Ge1 O8 Ti3 (P-4m2, no. 115), at the lattice parameters of HfTi3O8; DFT (PBEsol); mean distance to the nearest neighbour: 1.953 Å; mean distance from the Ge site to its 6 nearest neighbours: 1.944 Å
Ge1 Sb4 Sn1 Te8 (P2/m, no. 10); revPBE; volume: 32.2 Å³ per atom
Au7 Cu3 (C2, no. 5); LDA (VWN); density of states within about 0.2 eV of the Fermi level: 0.322 states/eV per atom
Al2 C2 Sc2 Si1 (R3m, no. 160); SevenNet-0 (machine-learned potential); shear modulus (Hill average): 17.01 GPa; Young's modulus (Hill average): 48.52 GPa; elastic constant C11: 122.6 GPa; elastic constant C12: 112.0 GPa; elastic constant C13: 76.79 GPa; elastic constant C33: 226.8 GPa
PbMnTe2 (C2/m); MACE-MPA-0 (machine-learned potential); elastic Debye temperature: 174.0 K
diamond cubic Sn; DFT (PBEsol); bulk modulus: 43 GPa [observed: bulk modulus 42.5 GPa (semiconducting form)]
Cd2 Mg1 Se4 Zn1 (Amm2, no. 38), -3.6% axial strain in the [100] direction; DFT (PBEsol); longest distance from Cd to its first shell of neighbours: 2.643 Å; mean transverse strain: 1.211 %
Al1 Se4 V1, isolated sheet; DFT (PBE); work function: 5.52 eV
Fe2 Mn1 Ni6 Pd3 (Pmm2, no. 25), +0.8% (001) biaxial strain; DFT (PBEsol); net magnetic moment: 1.20 μB per atom
Bi3 Sb1 Te6 (R3m, no. 160), -0.5% (001) biaxial strain; PBE+D3(BJ); energy relative to the unstrained cell: 0.377 meV/atom; mean in-plane stress, positive in tension: -0.344 GPa
Nb (Im-3m, no. 229), 3 GPa; DFT (PBEsol); density of states within about 0.2 eV of the Fermi level: 1.464 states/eV per atom; mean Fermi velocity: 5.800 10⁵ m/s; Drude plasma energy (mean over directions): 9.552 eV; resistivity times mean free path, ρλ (mean over directions): 3.795 10⁻¹⁶ Ω m² [observed: Nb (Im-3m) at ambient pressure: plasma energy 7.91 eV (from infrared Drude fit, optical), product of resistivity and mean free path 3.72 10⁻¹⁶ Ω m² (the material constant of Mayadas et al.)]
B2 Co1 Fe1 (Pmn21, no. 31), +1.5% (010) biaxial strain; DFT (PBEsol); lattice constant a: 3.030 Å; lattice constant b: 5.125 Å; lattice constant c: 3.983 Å; density: 7.323 g/cm³; mean distance to the nearest neighbour: 1.962 Å; shortest distance from Co to its first shell of neighbours: 2.076 Å
gray antimony (Sb), -2.4% (0001) biaxial strain; DFT (PBEsol); lowest optical phonon at the zone centre (negative if imaginary): 105.4 cm⁻¹
MgScInC (P-6m2); SevenNet-l3i5 (machine-learned potential); formation energy: -0.17 eV per atom
O6 Pb1 Ru2 Sr1 (Fm-3m, no. 225), 6 GPa; DFT (PBEsol); volume: 11.7 Å³ per atom
Mg1 Pb1 S2 (P4/mmm, no. 123); revPBE+D3(BJ); formation energy: -1.02 eV per atom
Al5 Ga1 N6 (P3m1, no. 156); PET-OMat-S (machine-learned potential); formation energy: -1.31 eV per atom
Hg1 Mg1 Te3 Zn1 (Imm2, no. 44), +2% axial strain in the [010] direction; DFT (PBEsol); longest distance from Zn to its first shell of neighbours: 2.675 Å; mean transverse strain: -0.670 %
Al1 Au1 O1 Se1 (R3m, no. 160); PBE+D3 (remark: doubtful: it includes the strain energy of another functional's geometry); formation energy: -1.10 eV per atom
Mg2 S3 Se1 Zn2 (P3m1, no. 156); r2SCAN meta-GGA (remark: doubtful: it includes the strain energy of another functional's geometry); formation energy: -1.29 eV per atom
face-centered cubic Au, 2 GPa; EAM (force field); volume: 16.7 Å³ per atom [observed: Au (Fm-3m) at ambient pressure: volume 16.96 Å³/atom (diffraction)]
Br1 P1 Sb1 Tl1 (R3m, no. 160), -0.8% (0001) biaxial strain; DFT (PBEsol); strain normal to the (0001) plane: 1.044 %
Al1 Co1 (C2/m, no. 12), under biaxial strain of +2% in the (010) plane, other dimensions fixed; DFT (PBE); density of states within about 0.2 eV of the Fermi level: 0.713 states/eV per atom; spin polarisation near the Fermi level: -30.69 %; largest spin moment on one atom: 0.611 μB; energy relative to the unstrained cell: 10.43 meV/atom; mean in-plane stress, positive in tension: 6.740 GPa
defect chalcopyrite CdGa2Se4 (I-4, no. 82), under biaxial strain of -1.5% in the (001) plane, other dimensions fixed; HSE06@PBE; calculated band gap: 2.14 eV [observed: unstrained CdGa2Se4 (I-4): band gap 2.43 eV (single crystal, photoelectric measurements)]
trigonal Te; PET-OMat-S (machine-learned potential); bulk modulus: 24 GPa [observed: bulk modulus 23 GPa (298 K)]
trigonal Se, under biaxial strain of -3.6% in the (10-10) plane, other dimensions fixed; vdW-DF-cx; energy relative to the unstrained cell: 23.51 meV/atom; mean in-plane stress, positive in tension: -4.664 GPa
Si5Ge4Sn (R3m); GFN1-xTB (tight binding); calculated band gap: 0.00 eV
Al3 Cu1 S3 Te2 (P-62m, no. 189); PET-OMAD-S (machine-learned potential); formation energy: -0.40 eV per atom
Co1 Ni1 Pt2 Si4 (Pm, no. 6); TPSS; calculated band gap: 0.00 eV
Ge4 Ni1 Pt7 Si4 (Pm, no. 6); SCAN (remark: doubtful: it includes the strain energy of another functional's geometry); formation energy: -0.65 eV per atom
InSb (Pa-3); DFT (PBEsol); density: 6.290 g/cm³; mean distance to the nearest neighbour: 2.825 Å; lattice constant a: 7.935 Å; mean distance from the Sb site to its 4 nearest neighbours: 2.854 Å [observed: InSb (zincblende, F-43m): density 5.7751 g/cm³ (300 K)]
Li4 O8 Se1 Te1 (Amm2, no. 38), under biaxial strain of +3% in the (001) plane, other dimensions fixed; HSE06@PBE; calculated smallest direct gap: 4.441 eV